Computed values

PBE gives hexagonal EuTe in No. 194 a mass density of 6.56 g/cm3, an E_hull (compound itself excluded from the hull) of 33 meV atom⁻¹, an E_coh of 3.84 eV/atom and a DOS at the Fermi level of 0.29 per eV per atom. When EuTe (Fm-3m) is measured, the density is 6.48 g/cm³.
r2SCAN gives BaMnS4 in I-42d a formation energy from the elements of -1.1 eV/atom.
r2SCAN+U gives monoclinic FeMnBi2O6 in No. 12 a mass density of 7.20 g/cm3 and an E_hull (compound itself excluded from the hull) of 16 meV atom⁻¹.
r2SCAN predicts that tetragonal LiRbS in No. 129 has a formation energy from the elements of -1.4 eV/atom.
r2SCAN+U gives CuMn2F6 in Pbcn a modulus of rigidity of 25 GPa and a Young's modulus (Y) of 68 GPa.
PBE gives rhombohedral PtNiF6 in No. 148 a volume per atom of 13 Å^3/atom. Experimentally, it has a volume of 12.00 Å³/atom (diffraction).
r2SCAN+rVV10 gives orthorhombic Si2O3(OH)2·2H2O in No. 33 a formation energy from the elements of -1.8 eV/atom. In the lab, H6Si2O7 (phase not stated) shows a formation enthalpy of -611.2 kcal/mol, or -1.767 eV/atom (298 K).
r2SCAN+rVV10 gives rhombohedral Be8CuC4 in No. 160 a formation energy from the elements of 0.2 eV/atom.
r2SCAN predicts that D4-ordered AgSbTe2 has a mass density of 7.10 g/cm3, an E_hull (compound itself excluded from the hull) of 15 meV atom⁻¹, an E_coh of 2.59 eV/atom and a DOS at the Fermi level of 0.18 per eV per atom. In experiments on AgSbTe2 (Fm-3m), the density is 7.12 g/cm³ (X-ray density).
r2SCAN+rVV10 predicts that monoclinic La4O4Se3 in No. 8 (no spin) has a volume per atom of 21 Å^3/atom. Measurements on La4O4Se3 (Amm2) find a volume of 21.19 Å³/atom (diffraction).
HSE06 gives orthorhombic PbCsCl3 in No. 63 a computed Eg^dir of 4.18 eV.
mBJ gives FeB2 in Pnma a computed mBJ band gap indirectness (E_dir − Eg) of 0.30 eV.
r2SCAN gives Cs2BaSn6 in P-3m1 a volume per atom of 40 Å^3/atom.
r2SCAN gives cubic OsNiSr2O6 in No. 225 a volume per atom of 12 Å^3/atom.
r2SCAN gives tetragonal GaFe4N5 in No. 82 a volume per atom of 11 Å^3/atom.
r2SCAN predicts that monoclinic FeKTe2 in No. 12 has a maximum magnetic moment on an individual atom of 3.34 μ_B, a μ0M of 0.00 T and a ferromagnetic stabilization energy relative to the lowest competing magnetic order of -360.7 meV per magnetic atom.
PBE gives K2Ag4Se3 in P-4m2 a formation energy from the elements of -0.4 eV/atom.
rev-vdW-DF2 gives tetragonal CuBr2 in No. 82 a total magnetic moment per atom of 0.0 μ_B/atom.
r2SCAN predicts that rhombohedral RuCuO2 in No. 166 has a formation energy from the elements of -0.8 eV/atom.
r2SCAN gives tetragonal In3KS4 in No. 97 a volume per atom of 26 Å^3/atom.
r2SCAN+U+rVV10 predicts that orthorhombic TiBr2Cl in No. 63 has a volume per atom of 28 Å^3/atom.
r2SCAN predicts that cubic CuLiNaSb in No. 216 has a total magnetic moment per atom of 0.0 μ_B/atom.
r2SCAN gives monoclinic LuKF4 in No. 11 a formation energy from the elements of -3.9 eV/atom.
PBE predicts that TmNbO4 in C2/c has a mass density of 7.39 g/cm3 and an E_hull (compound itself excluded from the hull) of -85 meV atom⁻¹.